First-principles data

Ge<sub>6</sub>Se<sub>5</sub>Te in C2/m, #12 (at 1 GPa) was studied in PET-OMat-S (machine-learned potential), where its volume equals 24 Å³/atom.
When unstrained CsH5P2O8 (P-1) is measured, the volume is 12.22 Å³/atom (diffraction). CsH<sub>5</sub>P<sub>2</sub>O<sub>8</sub> in P-1, #2 (-1.5% biaxial strain in the (100) plane) was studied in PBEsol, where its volume equals 12 Å³/atom.
Within MACE-MPA-0 (machine-learned potential), RhCoNi<sub>2</sub>Ag<sub>2</sub> in Cm, #8 is found to have a volume of 14 Å³/atom.
Sn<sub>7</sub>Si in P-4m2, #115 was studied in SevenNet-0 (machine-learned potential), where its volume equals 34 Å³/atom.
Within r2SCAN+rVV10, Ti<sub>3</sub>NbFe<sub>2</sub> in P4/mmm, #123 is found to have a volume of 14 Å³/atom.
Ge<sub>4</sub>SeTe<sub>3</sub> in Pm, #6 was studied in LDA, where its volume equals 25 Å³/atom.
Zr<sub>6</sub>Ge<sub>2</sub>N in P-31m, #162 (+2% biaxial strain in the (11-20) plane) was studied in r2SCAN, where its volume equals 21 Å³/atom.
RhPd in I4<sub>1</sub>/amd, #141 was studied in PBEsol, where its volume equals 14 Å³/atom.
Nb5Ir4Pd in P4/mmm was studied in MACE-MPA-0 (machine-learned potential), where its volume equals 16 Å³/atom.
Mn<sub>5</sub>HgS<sub>4</sub>Se<sub>2</sub> in P3m1, #156 was studied in PBEsol, where its volume equals 23 Å³/atom.
Within PBEsol, In<sub>5</sub>SnSb<sub>2</sub>AsTe in P1, #1 (+2% biaxial strain in the (001) plane) is found to have a volume of 34 Å³/atom.
Within SevenNet-l3i5 (machine-learned potential), V5Cu in P4/mmm is found to have a volume of 13 Å³/atom.
Lu<sub>4</sub>SbSe<sub>3</sub> in I4/mmm, #139 was studied in MACE-MPA-0 (machine-learned potential), where its volume equals 24 Å³/atom.
KLaSn<sub>2</sub>O<sub>6</sub> in P4/mmm, #123 (-2.4% uniaxial strain along [100]) was studied in MACE-MPA-0 (machine-learned potential), where its volume equals 14 Å³/atom.
Within vdW-DF-cx, PbSrBiSbO<sub>6</sub> in F-43m, #216 is found to have a volume of 16 Å³/atom.
Cs<sub>2</sub>AgBr<sub>7</sub> in I4/mmm, #139 was studied in PET-OMat-S (machine-learned potential), where its volume equals 40 Å³/atom.